Crystal; Symmetry; System; lab value; Theory; Remark; Cell volume per atom [A^3/atom]
CdMg4S6Zn; C2/m; at 10 GPa; -; r²SCAN; -; 16.2
CoMn2V3; P4/mmm; -; -; GGA-PBEsol; -; 11.5
MoS3; Imma; -; -; GGA-PBEsol; -; 18.6
CGe3Si2; I-4m2; -; -; GFN1-xTB (tight binding); -; 19.7
wolframite-type MoNiO4; -; -; -; HSE; not the ground state; 10.6
SiW; P4/nmm; -1% uniaxial strain along [100]; -; DFT-LDA; -; 13.7
HfLi2Se5Sr2; C2/m; -0.5% biaxial strain in the (001) plane; -; BEEF-vdW; doubtful: the cell may not be fully relaxed; 25.0
ordered ZnTe0.2Se0.8; Immm; -; -; GGA-PBEsol; -; 19.2
N3TaV2; P4/mmm; -; -; MS1; -; 11.0
Li2Ta3; I4/mmm; -; -; optB86b-vdW; -; 17.4
Zn3SSeTe; Cm; -; -; GGA-PBEsol; -; 22.9
rock-salt CNb; -; -; volume 11.16 Å³/atom (diffraction); GGA-PBEsol; -; 11.0
AlGaLa2O6; R-3; -; -; MACE-MPA-0 (machine-learned potential); -; 11.6
CdMn2O6Ti; R3; -; -; MACE-MPA-0 (machine-learned potential); -; 11.4
ordered Rb0.8Na0.2H; R-3m; -; -; GGA-PBEsol; -; 23.4
CdHg3ZnTe5; R3m; -; -; r2SCAN+SOC; -; 33.8